In experiments on C2N2Se (Pbca), the volume is 20.38 Å³/atom (diffraction). C₂N₂Se (space group #64) was studied in r2SCAN+rVV10, where its average volume per atom equals 20.2 Å^3/atom. Cs2HfI4Cl2 (space group I4/mmm) was studied in r2SCAN+rVV10, where its average volume per atom equals 39.6 Å^3/atom. Experiment gives Zr3Fe (Cmcm) a volume of 20.09 Å³/atom (diffraction). Zr₃Fe (space group #121) was studied in DFT-PBEsol, where its average volume per atom equals 18.8 Å^3/atom. Within DFT-HSE06, BeGa₂O₄ (space group #148) is found to have an average volume per atom of 11.1 Å^3/atom. Rh₂GeSi (space group #26) was studied in DFT-r2SCAN, where its average volume per atom equals 14.3 Å^3/atom. Within DFT-r2SCAN, Lu2AgCuO4 (space group P-6m2) is found to have an average volume per atom of 15.2 Å^3/atom. RbSc7Ta2B16O2 (space group R-3m) was studied in r2SCAN+rVV10, where its average volume per atom equals 10.3 Å^3/atom. Within DFT-r2SCAN, Al₂(CN₂)₃ (space group #167) is found to have an average volume per atom of 10.6 Å^3/atom. Within DFT-r2SCAN, Si17O6N14 (space group P21) is found to have an average volume per atom of 12.5 Å^3/atom. Mg₁₆Ti₁₅OsO₄₈ (space group #146) was studied in DFT-r2SCAN, where its average volume per atom equals 10.2 Å^3/atom. NaBa₃SrSiS₄ (space group #82) was studied in DFT-r2SCAN, where its average volume per atom equals 30.4 Å^3/atom. Within DFT-r2SCAN, UReB4 (space group R-3m) is found to have an average volume per atom of 9.9 Å^3/atom.